DFT results

[DFT-r2SCAN] Mn2CoB2 (Cmmm): volume = 9 Å³/atom
[DFT-r2SCAN] Ba₄Ti₃O₁₀ (Fmm2): volume = 14 Å³/atom
[r²SCAN+rVV10] Sc4Ga2N (I4/mmm): volume = 18 Å³/atom
[DFT-r2SCAN] BaAl2O4 (P6322): volume = 15 Å³/atom; vs experimental value: volume = 14.82 Å³/atom (diffraction)
[r²SCAN+rVV10] BaPd(SeO₃)₂ (C2/c): volume = 17 Å³/atom
[r²SCAN+rVV10] RbSnTe3 (P-1): volume = 40 Å³/atom
[DFT-r2SCAN] MnGa₂ (P4/mmm): volume = 16 Å³/atom
[DFT-r2SCAN] Cu₂CdGeTe₂S₂ (C2): volume = 24 Å³/atom
[DFT-r2SCAN] Hf3Ru3SiAs2 (P-62m): volume = 16 Å³/atom
[DFT-r2SCAN] Mn₅Fe₅Ga₂ (Cm): volume = 13 Å³/atom
[DFT-r2SCAN] Y₂InSn₃ (Cmmm): volume = 26 Å³/atom
[DFT-r2SCAN] Y₈Si₁₁ (P6̄m2): volume = 22 Å³/atom
[DFT-r2SCAN] α-Ta: volume = 18 Å³/atom; vs experimental value: volume = 18.01 Å³/atom (diffraction)
[r²SCAN+U] Li₂CoSi₄O₁₀ (P2₁2₁2₁): volume = 14 Å³/atom
[DFT-HSE06] AgZnGaS₃ (C222₁): volume = 21 Å³/atom
[r²SCANh] Cd₇SnSi₈As₄P₁₂ (P1): volume = 22 Å³/atom